crystal & symmetry & functional & volume [Å³/atom] & expt. \\
\hline
cubic strontium titanate & No. 221 & LDA+U & 11.6 & volume = 11.91 Å³/atom (diffraction) \\
RbCu₃S₂ & No. 12 & DFT-PBEsol & 18.0 & - \\
ordered Al₀.₂₅In₀.₇₅ & No. 221 & DFT-PBEsol & 23.6 & - \\
HfGe2TiO8 & C222 & DFT-PBE & 12.0 & - \\